Calculated properties

compound; symmetry; system; theory; result; measured
TiPbCSe; R3m; (0001) biaxial strain, ε = -0.75%; rev-vdW-DF2; "lattice constant a 3.770 Å; lattice constant c 23.75 Å; mass per unit volume 5.899 g/cm^3; average nearest-neighbor distance 2.159 Å; shortest bond length from Ti to its first coordination sphere 1.851 Å; largest Ti–ligand distance in the first coordination shell 1.851 Å"; -
Fe-Ni compound Fe₅Ni; Cmmm; +2.25% [100]/[010] shear strain; PBE; "density of states N(E) averaged over approximately E_F ± 0.2 eV 0.946 states/eV per atom; spin polarisation of the electronic states near the Fermi level -42.78 %; highest spin moment of any atom 2.705 Bohr magnetons; strain energy E_s 1.042 meV atom⁻¹; shear component of the stress tensor 1.225 GPa"; -
niobium molybdenum nitride (NbMoN); P3m1; -; SevenNet-l3i5 (machine-learned potential); average volume per atom 13.0 Å3/atom; -
lead hafnate; I4/m; -; SevenNet-0 (machine-learned potential); ΔH_f -2.57 eV atom⁻¹; -
chalcopyrite copper gallium diselenide; -; +0.5% [110] uniaxial strain; HSEsol; computed lowest direct band-gap energy E_dir 1.250 eV; unstrained CuGaSe2 (I-42d): band gap 1.7 eV (experimental value quoted from Samanta)
manganese zirconium oxide (MnZrO₃); R3̄; using the MnTiO₃ cell parameters; PBE+U; magnetic moment per atom 0.00 μ_B/atom; -
rock salt barium sulfide; -; -; r²SCAN; "modulus of rigidity (Hill average) 25.92 GPa; E_Hill 65.14 GPa; C11 98.47 GPa; C12 17.62 GPa; C44 19.10 GPa"; -
RuNbO4; Cmmm; -; PBE; "density of states N(E) averaged over approximately E_F ± 0.2 eV 0.562 states/eV per atom; spin polarisation of the electronic states near the Fermi level -45.96 %; highest spin moment of any atom 0.635 Bohr magnetons"; -